DFT results

## rhombohedral MgCo$_{2}$MnO$_{6}$ (space group R3, no. 146)
r²SCAN+U results
volume per atom: 9.1 Å^3/atom

## orthorhombic Ti$_{3}$O$_{5}$ (space group Cmcm, no. 63)
r2SCAN results
volume per atom: 11.5 Å^3/atom
measured: volume 10.77 Å³/atom (diffraction)

## rhombohedral InAl$_{4}$BiSb$_{4}$ (space group R3m, no. 160)
HSE06+D3 results
volume per atom: 29.6 Å^3/atom

## kagome metal CsTi$_{3}$Bi$_{5}$
r²SCAN+rVV10 results
volume per atom: 30.3 Å^3/atom

## orthorhombic Hf$_{2}$N (space group Pnnm, no. 58), no spin
r2SCAN results
volume per atom: 15.3 Å^3/atom

## monoclinic Sc$_{3}$Zr$_{3}$TaN$_{8}$ (space group C2/m, no. 12)
r2SCAN results
volume per atom: 12.2 Å^3/atom

## HgPo (space group P42/mnm)
r²SCAN+rVV10 results
volume per atom: 40.2 Å^3/atom
measured: HgPo (Fm-3m): volume 30.52 Å³/atom (diffraction)

## CsIn3Te4 (space group C2/c)
HSEsol results
volume per atom: 40.5 Å^3/atom

## monoclinic ScSi$_{3}$C$_{3}$ (space group C2/m, no. 12)
r2SCAN results
volume per atom: 12.1 Å^3/atom

## orthorhombic CoNiPt (space group Ama2, no. 40)
r2SCAN results
volume per atom: 12.4 Å^3/atom

## orthorhombic Ba$_{2}$SnBi$_{2}$ (space group Immm, no. 71)
r²SCAN+rVV10 results
volume per atom: 37.6 Å^3/atom

## orthorhombic ZnH$_{2}$ (space group Cmce, no. 64)
rev-vdW-DF2 results
volume per atom: 9.7 Å^3/atom